orthorhombic TaMo2 (Fmmm) by PET-MAD-S 1.6 (machine-learned potential) -> E_form -0.07 eV/atom
triclinic Ge2SnSiO8 (P1), 1:1 superlattice by DFT (PBE) -> theoretical band gap 3.04 eV
NbWS4 (P-6m2) by r2SCAN+rVV10 (remark: doubtful) -> electronic density of states near the Fermi level (within about 0.4 eV) 0.347 states/eV per atom
trigonal zinc silicon nitride (ZnSiN2) (P3m1) by PET-MAD-S 1.6 (machine-learned potential) -> average volume per atom 10.4 Å³ per atom
rhombohedral Hf3Zr3AlSn (R3), 1:1 superlattice by rev-vdW-DF2 (remark: doubtful: it includes the strain energy of another functional's geometry) -> E_form -0.25 eV/atom
monoclinic Cd2SSe (C2/m) by DFT (PBE) -> E_form -0.50 eV/atom
trigonal MoWAl2N4 (P3m1), 2:2 superlattice by DFT-LDA -> average volume per atom 10.8 Å³ per atom
rhombohedral TlAlSeTe (R3m) by PBE+D3(BJ) -> E_form -0.24 eV/atom
TiVMo2N4 (P-6m2), 1 + 1 superlattice by DFT-LDA -> electronic density of states near the Fermi level (within about 0.4 eV) 0.328 states/eV per atom
CoRuO3 (R3c) by WC (remark: not the ground state) -> theoretical band gap 0.00 eV
trigonal ScBN2 (P3m1) by DFT (PBE) -> reciprocal of the direction-averaged inverse hole effective mass 1.004 mₑ
carbon (C), sheet, bilayer, 0° twist, C atop C by DFT-LDA (remark: doubtful) -> work function 4.46 eV
wurtzite mercury sulfide (P6_3mc) by Stillinger-Weber (force field) -> average volume per atom 25.1 Å³ per atom; vs experiment: HgS (F-43m): volume = 25.05 Å³/atom (diffraction)
LiInAu2B4C4 (P-3m1), 2 + 2 superlattice by r2SCAN+rVV10 -> electronic density of states near the Fermi level (within about 0.4 eV) 0.270 states/eV per atom
orthorhombic Cd2ZnS2Te (Imm2) by Stillinger-Weber (force field) -> shear modulus (VRH average) 32.85 GPa, VRH-averaged elastic modulus E 84.25 GPa, Poisson's ratio ν_H in the Hill approximation 0.282, longitudinal wave velocity of the polycrystalline aggregate 4.587 km s⁻¹, aggregate shear-wave velocity V_S 2.526 km s⁻¹, Debye temperature from elastic constants 283.3 K
tantalum diselenide (TaSe2), sheet, bilayer, 180° twist, Se on top of Ta by PBE+D3(BJ) -> electronic density of states near the Fermi level (within about 0.2 eV) 0.803 states/eV per atom, interlayer binding energy E_b of the two sheets 0.530 J m⁻²
rhombohedral LiBiSn2O6 (R3) by MACE-MPA-0 (machine-learned potential) -> bulk modulus B 105 GPa
trigonal W2SSe3 (P3m1) by r2SCAN+rVV10 -> theoretical band gap 0.90 eV
monoclinic Pt4GeSi3 (Pm) by MACE-MPA-0 (machine-learned potential) -> bulk modulus B 182 GPa
cadmium bromide (CdBr2), sheet, bilayer, 0° twist, Br over deeper-lying Br by DFT-LDA -> ionisation energy 7.22 eV
tetragonal TaAsP (P4/mmm), 1:1 superlattice by WC (remark: doubtful: it includes the strain energy of another functional's geometry) -> E_form -0.42 eV/atom
In (P63/mmc) by DFT (PBEsol) -> average volume per atom 25.1 Å³ per atom; vs experiment: In (I4/mmm): volume = 25.49 Å³/atom (diffraction)
orthorhombic HfTiSi2 (Pmc2_1), 3:3 superlattice by DFT (PBEsol) -> theoretical band gap 0.00 eV
monoclinic CuAgPdSn (Pm), 1:1 superlattice by DFT-LDA -> electronic density of states near the Fermi level (within about 0.4 eV) 0.353 states/eV per atom
platinum diselenide (PtSe2), sheet, parallel bilayer, Se-on-Pt stacking by PBE+D3(BJ) -> length of lattice vector a 3.705 Å, mean distance to the closest neighbouring atom 2.516 Å, z_max − z_min of the atomic positions 8.228 Å, centre-to-centre interlayer spacing 5.572 Å
rhombohedral CdZnTeSe (R3m) by DFT-LDA -> average volume per atom 27.4 Å³ per atom
CuAu-ordered Ga2PAs (P-4m2) by HSE06@PBE -> theoretical band gap 1.89 eV; vs experiment: GaP0.5As0.5 (alloy, F-43m): band gap = 2.05 eV
tetragonal NiAgCu2 (P4/mmm) by SevenNet-0 (machine-learned potential) -> average volume per atom 13.1 Å³ per atom
tetragonal Rb2Li2SeS (P4mm), 1:1 superlattice by DFT (PBEsol) -> average volume per atom 24.4 Å³ per atom
LaYBr6 (P-6) by HSE06 hybrid DFT -> theoretical band gap 4.32 eV
tetragonal Ti6AlInC2 (P4/mmm), 1:1 superlattice by DFT (PBE) (remark: doubtful: it includes the strain energy of another functional's geometry) -> E_form -0.60 eV/atom
trigonal CdZnS2 (P3m1) by DFT (PBEsol) -> E_form -0.70 eV/atom